Computed values

We ran PBEsol on PbF2 (Fm-3m) and found that its a-axis lattice constant is 5.891 angstrom, its density is 7.965 g/cm³, its average nearest-neighbour interatomic distance is 2.551 angstrom, its shortest F–neighbor distance in the first coordination shell is 2.551 angstrom and its distance from F to its farthest first-shell neighbor is 2.551 angstrom. In the lab, it shows a = 5.94 Å (β, fluorite) and a density of 7.77 g/cm³ (β, fluorite).
We ran PBE on MnP-type PdGe (#62) (-0.5% strain applied along the [100] axis) and found that its a-axis lattice constant is 5.805 angstrom, its length of lattice vector b is 3.604 angstrom, its cell length c is 6.325 angstrom, its density is 8.988 g/cm³, its average nearest-neighbour interatomic distance is 2.515 angstrom and its shortest Ge–neighbor distance in the first coordination shell is 2.515 angstrom. Measurements on PdGe (Pnma) find a = 5.782, b = 3.481, c = 6.259 Å (diffraction, on the paper's own axes).